At the WC level, Fe3Co3LiSi2Ge2 in R3m, #160 shows a magnetic moment of 0.53 μ_B/atom.

According to GGA-PBE, the IrRhO4(010) surface in Cmmm, #65 (12.7 Å thick) has a DOS within ~0.2 eV of E_F of 0.637 states/eV per atom.

At the LDA level, MnCrP2S6 in C2, #5 shows a magnetic moment of 0.70 μ_B/atom.

According to GGA-PBEsol, the chalcopyrite magnesium germanium arsenide(110) surface (6.3 Å thick) has an electron affinity of 4.72 eV.

According to GGA-PBEsol, B20 MnSi in P213 has a volume per atom of 11.2 Å³/atom. Measurements on MnSi (P213) find a volume of 11.82 Å³/atom (diffraction).

At the PBE+D3(BJ) level, an ultrathin sheet of delta-gallium(II) selenide in P63mc, #186 (number of layers: 4) shows an effective mass of electrons of 0.13 m₀.

According to GGA-PBEsol, the Si2CGe(11-20) surface in P3m1, #156 (6.8 Å thick) has an E_surf of 0.46 J/m².

At the GGA-PBE level, the (001) surface of TaNb2 in Fmmm (14.0 Å film) shows a WF of 4.53 eV.

According to GGA-PBE, β-Sn3N4 in P63/m (remark: doubtful) has a shear modulus (VRH average) of 34.55 GPa, a polycrystalline Young's modulus (Hill) of 93.35 GPa, an elastic tensor component C11 of 138.6 GPa, an elastic tensor component C12 of 93.49 GPa, an elastic tensor component C13 of 61.45 GPa and an elastic tensor component C33 of 239.3 GPa. In experiments on Sn3N4 (γ, spinel, Fd-3m), the shear modulus is 64 GPa (nanoindentation).

At the r²SCAN level, Hf at the Y position in Ru2YSi2 in I4/mmm, #139 (on 1 of 5 sublattice sites) shows a length of lattice vector a of 4.148 Å, a lattice constant c of 9.453 Å, an average nearest-neighbor distance at the 18-coordinate dopant site of 3.183 Å and a relative change in mean atomic volume of -1.718 %.

At the SevenNet-0 (machine-learned potential) level, the Ni3Hf(0001) surface in R-3m, #166 (12.7 Å thick) shows an E_surf of 1.80 J/m².

At the GGA-PBE level, FeCuOSe in P3m1, #156 (remark: not the ground state) shows a length of lattice vector a of 3.480 Å and a lattice constant c of 5.987 Å.

At the GGA-PBE level, LiCuCl2 in P3m1 shows a volume per atom of 20.4 Å³/atom.

At the GGA-PBEsol level, In2Zn3O6 in R3m, #160 shows a length of lattice vector a of 3.402 Å and a lattice constant c of 41.65 Å.

According to SevenNet-l3i5 (machine-learned potential), M'-YTaO4 in P2/c has a volume per atom of 12.7 Å³/atom. When it is measured, the volume is 12.21 Å³/atom (diffraction).

According to GGA-PBEsol, NaAlI4 in Pnma has a heat of formation of -1.07 eV atom⁻¹.

At the GGA-PBEsol level, neutral interstitial H in Al2CTe in R3m, #160 (28-atom supercell, referenced to the pure elements) shows a defect formation energy of -0.17 eV.

At the PBE+D3(BJ) level, the (0001) surface of NaBi3 in P63/mmc (11.2 Å film) shows a computed VBM–CBM gap of 0.00 eV.

At the LDA level, Ga at the Li position in LiCu2Ni in P4/mmm, #123 (on 1 of 8 sublattice sites) shows a DOS within ~0.4 eV of E_F of 0.399 states/eV per atom.

According to B3LYP, PbBaS2O6 in P21/m, #11 (remark: doubtful: it includes the strain energy of another functional's geometry) has an enthalpy of mixing ΔH_mix from the Pnma end members PbSO3 and BaSO3 of 4.516 meV/atom.

According to GGA-PBEsol, Al (aluminum) has a DOS within ~0.2 eV of E_F of 0.391 states/eV per atom and an average Fermi velocity of 14.95 10⁵ m/s.

According to LDA, a neutral Cu interstitial in CuP2 in P21/c (24-atom cell) has a computed largest energy gap near the Fermi level of 0.464 eV and a computed occupied-unoccupied gap of 0.000 eV. Experimentally, undoped CuP2 (P21/c) has a band gap of 1.55 eV (optical absorption edge at room temperature).

According to GGA-PBEsol, the C40 vanadium disilicide(0001) surface (8.4 Å thick) has a WF of 4.19 eV. Experiment gives VSi2 (P6222) a work function of 3.2 eV (298 K).

According to GGA-PBEsol, a neutral Mg vacancy in half-Heusler SnAuMg (24-atom host supercell) has an average outward displacement of the defect's nearest neighbors of 0.023 Å and a largest atomic shift in the host crystal of 0.057 Å.

According to r2SCAN+rVV10, Yb4SeS3 in Pm-3m has a hole effective mass m_h* harmonically averaged over directions of 0.396 m₀.

According to HSE, neutral antisite Si on the Ge sublattice in ordered Sn0.5Ge0.25Si0.25 in R3m, #160 (28-atom host supercell) has a computed largest energy gap near the Fermi level of 0.439 eV and a computed occupied-unoccupied gap of 0.439 eV.

According to GGA-PBE, the (001) surface of HfGeO4 in I41/a (8.0 Å film) has a computed lowest direct bandgap of 3.697 eV.

At the LDA level, the ordered Al0.5Ga0.5As(100) surface in P-4m2, #115 (18.3 Å thick) shows an electron affinity of 4.25 eV.

According to WC, ordered Sn0.25Ge0.25Si0.5O2 in P1, #1 (remark: doubtful: it includes the strain energy of another functional's geometry) has a heat of formation of -2.12 eV atom⁻¹.

At the GGA-PBE level, the SnPb2SeTe2(10-10) surface in P-3m1, #164 (15.7 Å thick) shows a computed VBM–CBM gap of 0.50 eV.

According to rev-vdW-DF2, ordered WS0.25Se1.75 in P3m1, #156 has a length of lattice vector a of 3.285 Å and a lattice constant c of 26.02 Å.

At the PBE+D3(BJ) level, neutral interstitial Li in WS2 (tungsten disulphide) in P63/mmc, #194 (24-atom host supercell) shows a largest atomic shift in the host crystal of 0.941 Å.